Simulation summary

anti-La2O3-type Mg3Sb2
functional: r²SCAN
shear modulus: 19 GPa
Young's modulus: 51 GPa
measured: shear modulus = 15.7 GPa (resonant ultrasound spectroscopy), Young's modulus = 41 GPa (approximate value)

V3LiO6 (P1, triclinic)
functional: r²SCAN+U+rVV10
shear modulus: 87 GPa
Young's modulus: 223 GPa

Ga2Se3 (R-3c, rhombohedral)
functional: r²SCAN
shear modulus: 19.1 GPa
Young's modulus: 53 GPa
measured: Ga2Se3 (F-43m): Young's modulus = 60.5 GPa (Berkovich nanoindentation)

rock-salt YBi (Fm-3m)
functional: r²SCAN+rVV10
shear modulus: 37.3 GPa
Young's modulus: 92.9 GPa